DFT results

DFT-PBEsol predicts that Cs2SnH6 (Fm-3m) has an electron band mass of 0.41 m_e.

DFT-PBEsol predicts that Lu3LaSe4F4 (Imm2) (remark: doubtful: the cell and its end members may not have kept one structure) has a mixing enthalpy with respect to Cmcm LuSeF and Cmcm LaSeF of 27.24 meV atom⁻¹.

DFT (LDA) predicts that SrGe2Se3 (P-3m1) (remark: doubtful) has an average electronic part of the relative permittivity of 15.74 and a directionally averaged long-wavelength refractive index of 3.967.

DFT-PBEsol gives CdNaRb2F6 (Fm-3m) a GH of 17.70 GPa, an E_VRH of 46.03 GPa, a single-crystal elastic constant C11 of 70.82 GPa, a single-crystal elastic constant C12 of 22.24 GPa, a single-crystal elastic constant C44 of 14.29 GPa and a Poisson's ratio νH in the Hill approximation of 0.300.

rVV10 predicts that Sb2Se2Te (R-3m) (uniaxial strain ∥ [11-20]: -2%) has a strain-induced change in total energy of 2.107 meV atom⁻¹ and a uniaxial normal stress (compression negative) of -1.140 GPa.

DFT-PBEsol predicts that In2ScYN4 (R-3m) has a cell length a of 3.327 Å, a cell length c of 31.51 Å, a mass density of 6.919 g/cm3, an average distance from each atom to its closest neighbor of 2.315 Å, a distance from nitrogen to the closest atom in its first coordination shell of 2.269 Å and a longest N–neighbour distance in the first coordination sphere of 2.355 Å.

PET-OMat-S (machine-learned potential) predicts that FeTe (P63/mmc) has a volume per atom of 19.1 A^3/atom. Experimentally, it has a volume of 17.67 Å³/atom (diffraction).

SevenNet-0 (machine-learned potential) gives GdNiAs (P63/mmc) (remark: without LO-TO splitting) a highest-frequency Γ mode without LO–TO splitting of 248 1/cm.

N12 predicts that Al2Mo3Ti2Ta (C2) has a density of states within about 0.2 eV of the Fermi energy of 1.149 states/eV per atom.

DFT-r2SCAN predicts that PdHfGe2 (P4/mmm) has a lowest Γ-point phonon frequency excluding acoustic modes (imaginary reported as negative) of 55.31 1/cm.

PET-OMAD-S (machine-learned potential) predicts that AlMoTi2 (P4_2/mmc) has a GH of 60.21 GPa, an E_VRH of 157.9 GPa, a single-crystal elastic constant C11 of 226.4 GPa, a single-crystal elastic constant C12 of 97.76 GPa, a single-crystal elastic constant C13 of 87.67 GPa and a single-crystal elastic constant C33 of 258.7 GPa.

r2SCAN+D3(BJ) predicts that AgNa2RbSO (Pmn2_1) (remark: doubtful: it includes the strain energy of another functional's geometry) has a mixing enthalpy with respect to Pnnm RbNa2AgO2 and Pnnm RbNa2AgS2 of 25.54 meV atom⁻¹.

HSE03 predicts that Ta4Cr (R-3m) (remark: without LO-TO splitting) has a highest-frequency Γ mode without LO–TO splitting of 254 1/cm.

DFT-PBEsol predicts that Ca2YS3 (P-3m1) (-3% uniaxial strain along [0001]) has a density of states within about 0.2 eV of the Fermi energy of 0.223 states/eV per atom, a strain-induced change in total energy of 5.735 meV atom⁻¹ and a uniaxial normal stress (compression negative) of -2.788 GPa.

DFT-r2SCAN predicts that BaMg2O3 (Immm) (at 8 GPa) has a static dielectric constant ε0 of 12.7.

HISS predicts that Ga5N2Sb3 (R3m) has a volume per atom of 20.9 A^3/atom.

TPSSh predicts that MgSrPCl (P3m1) has a computed lowest direct bandgap of 3.082 eV.

r2SCAN+D3(BJ) predicts that SrN2 (I4/mmm) has a density of states within about 0.2 eV of the Fermi energy of 0.490 states/eV per atom, a ⟨vF⟩ of 5.311 10⁵ m/s, a direction-averaged ωp of 5.144 eV, a ħω_p,ab of 4.289 eV, an ωp ∥ c of 6.527 eV and a directionally averaged resistivity–mean free path product of 10.98 10⁻¹⁶ Ω m².

DFT-HSE06 predicts that Ru4V3Hf (P4/mmm) has a density of states within about 0.2 eV of the Fermi energy of 0.326 states/eV per atom, a spin polarisation of the electronic states near the Fermi level of 56.77 % and a maximum spin magnetic moment on a single atom of 2.094 μB.

DD-r2SCANH gives Cd5ZnS4Te2 (P1) a computed VBM–CBM gap of 1.62 eV.

rMS-RPBEl predicts that AsSeBr (P6_3mc) has a hole effective mass mh* harmonically averaged over directions of 0.764 m_e.

DFT-r2SCAN gives Rb2AcYTeS3 (Pm) a volume per atom of 32.8 A^3/atom.

DFT-PBEsol gives ordered ZrNiGe0.5Si0.5 (P4mm) a bulk modulus B of 164 GPa.

rVV10 gives B2 MnPd (Pm-3m) (+3.6% shear strain between [110] and [001]) (remark: not the ground state) a density of states within about 0.2 eV of the Fermi energy of 0.604 states/eV per atom, a spin polarisation of the electronic states near the Fermi level of -55.19 %, a maximum spin magnetic moment on a single atom of 3.891 μB, a strain-induced change in total energy of 4.974 meV atom⁻¹ and a shear stress component of 2.818 GPa. Measurements on unstrained MnPd (P4/mmm) find an ordered moment of 4.4 μB (for Mn, neutron diffraction).